DFT results

formula & space group & measured & method & remark & energy of formation [eV/atom] \\
\hline
Ga3PAs2 & Cc, #9 & - & r2SCAN meta-GGA & - & -0.48 \\
HoMn16Co12 & I-43m, #217 & - & GGA-PBE & - & 0.10 \\
CrMoN2 & Pmm2, #25 & - & MACE-MPA-0 (machine-learned potential) & - & -0.39 \\
Mo2SeTe3 & Imm2, #44 & - & rev-vdW-DF2 & - & -0.32 \\
PdFe2Co & P-6m2, #187 & - & PET-OMat-S (machine-learned potential) & - & 0.07 \\
Bi2TeSe & P3m1, #156 & - & rev-vdW-DF2 & - & -0.25 \\
bixbyite In2O3 & Ia-3, #206 & formation enthalpy = -925.79 kJ/mol (cubic, 298.15 K) & r2SCAN meta-GGA & doubtful: it includes the strain energy of another functional's geometry & -1.87 \\
FeZnSSe & Cm, #8 & - & GGA-PBE & - & -0.42 \\
B2 NiGa & Pm-3m, #221 & formation enthalpy = -89.7 kJ/mol (give or take 0.02, by high-temperature direct synthesis calorimetry) & GGA-PBEsol & - & -0.42 \\
TiSnSe4 & P-3m1, #164 & - & PBE+rVV10L & doubtful: it includes the strain energy of another functional's geometry & -0.69 \\
GeGaSbTe4 & I-4m2, #119 & - & DFT-LDA & - & 0.01 \\
PbSc2ZrO6 & R32, #155 & - & SevenNet-l3i5+D3(BJ) (machine-learned potential) & - & -2.88 \\
Al5PAs4 & R3m, #160 & - & r2SCAN meta-GGA & doubtful: it includes the strain energy of another functional's geometry & -0.65 \\
In2PN & P3m1, #156 & - & MACE-MPA-0 (machine-learned potential) & - & 0.03 \\
SrCaHfZrO6 & F-43m, #216 & - & SevenNet-l3i5 (machine-learned potential) & - & -3.22 \\
Pt6GaPb & P4/mmm, #123 & - & GGA-PBE & - & -0.26 \\
Bh CoPt & P-6m2 & CoPt (P4/mmm): formation enthalpy = -25 kJ/mol, or -0.13 eV/atom (thermochemical compilation) & GGA-PBE & - & -0.02 \\
Hg3Ni2Sb3 & Pn-3m & - & GGA-PBE & - & 0.38 \\
NbW3Se8 & P-6m2, #187 & - & PET-OMat-S (machine-learned potential) & doubtful: it includes the strain energy of another functional's geometry & -0.59 \\
GaScN2 & P-4m2, #115 & - & GGA-PBEsol & - & -1.08 \\
In3Cu5O4 & C2 & - & SevenNet-l3i5 (machine-learned potential) & - & -0.45 \\
MoSiC2 & P3m1, #156 & - & GGA-PBEsol & - & 0.17 \\
K4PbCTe & R3m, #160 & - & PBEsol+D3(BJ) & doubtful: it includes the strain energy of another functional's geometry & 0.17 \\
W2SbP2 & P63/mmc & - & vdW-DF2 & doubtful: it includes the strain energy of another functional's geometry & 0.57 \\
Li6MgCl8 & Fm-3m, #225 & - & DFT-LDA & - & -2.04 \\
PbSiC2 & R3m, #160 & - & r2SCAN meta-GGA & doubtful: it includes the strain energy of another functional's geometry & 0.75 \\
GaSc2BN4 & Pmm2, #25 & - & rev-vdW-DF2 & - & -0.49 \\
InGaO2 & P-6m2, #187 & - & PBE+D4 & - & -1.24 \\
LaB6 & Pm-3m, #221 & formation enthalpy = -400 kJ/mol, or -0.592 eV/atom (cubic hexaboride) & SevenNet-l3i5 (machine-learned potential) & - & -0.57 \\
Au3Sn & Fm-3m, #225 & - & PET-OMat-S (machine-learned potential) & - & -0.03 \\
ZnIn2P2I2 & R3m & - & DFT-LDA & - & -0.26 \\
MnRu4 & R-3m, #166 & - & GGA-PBEsol & - & 0.12 \\